1. AuSbO2 (space group R-3m), cell parameters taken from InSbO2: HSE06 density of states within about 0.2 eV of the Fermi level 0.441 states/eV per atom, mean Fermi velocity 4.498 10⁵ m/s
2. Ti2VNi3 (space group R-3m), +2% uniaxial deformation along [1-100]: PET-MAD-S 1.6 (machine-learned potential) volume 12.9 Å³ per atom
3. MgZn2Te3 (space group Cc): HSE06 lattice constant a 7.651 Å, lattice constant b 13.28 Å, lattice constant c 7.638 Å, density 4.878 g/cm³, mean distance to the nearest neighbour 2.681 Å, β of the conventional cell 109.3 °
4. Au6InSn (space group Pmmm): LDA density of states within about 0.4 eV of the Fermi level 0.333 states/eV per atom
5. MgAlGaHfO6 (space group R3): BLYP theoretical band gap 4.73 eV
6. ordered Hf0.5Zr0.5SnSe4 (space group P-1): HSE06+D3(BJ) (remark: doubtful) theoretical band gap 0.23 eV
7. RhCo3N (space group Pm-3m): HSE06 (remark: doubtful: it includes the strain energy of another functional's geometry) formation energy -0.07 eV per atom
8. cinnabar-type HgSe: PET-MAD-S 1.6+D3(BJ) (machine-learned potential) volume 26.7 Å³ per atom; vs expt.: HgSe (F-43m): volume 27.98 Å³/atom (diffraction)
9. Ca2NbN3 (space group C2/c), under biaxial strain of -1% in the (010) plane: PBEsol theoretical smallest direct gap 2.342 eV
10. In4P3Bi (space group I-42m): PET-OMAD-S (machine-learned potential) elastic constant C44 33.21 GPa, Poisson's ratio (Hill average) 0.296, longitudinal speed of sound in a polycrystal 3.913 km/s, transverse speed of sound in a polycrystal 2.107 km/s, elastic Debye temperature 230.6 K
11. UFe2P2 (space group P4/nmm): LDA formation energy -0.94 eV per atom
12. PuIn2 (space group Fd-3m): PBEsol spin polarisation near the Fermi level 81.62 %, shear modulus (Hill average) 29.98 GPa, Young's modulus (Hill average) 77.79 GPa, elastic constant C11 107.7 GPa, elastic constant C12 42.16 GPa, elastic constant C44 28.24 GPa
13. CsAg3F6 (space group Cmmm): SevenNet-l3i5 (machine-learned potential) formation energy -1.50 eV per atom
14. RhNi4 (space group I4/mmm), under biaxial strain of -1% in the (001) plane: rVV10 magnetic moment 0.69 μB per atom
15. TlCaSbCl6 (space group P312), cell parameters taken from CsCaSbCl6: HSE06+BSE binding energy of the lowest direct exciton 0.970 eV, energy of the lowest bright exciton 3.186 eV, refractive index at 589 nm with excitons 2.141
16. BeHg3STe3 (space group R3m): HSE06 (remark: doubtful: it includes the strain energy of another functional's geometry) formation energy -0.24 eV per atom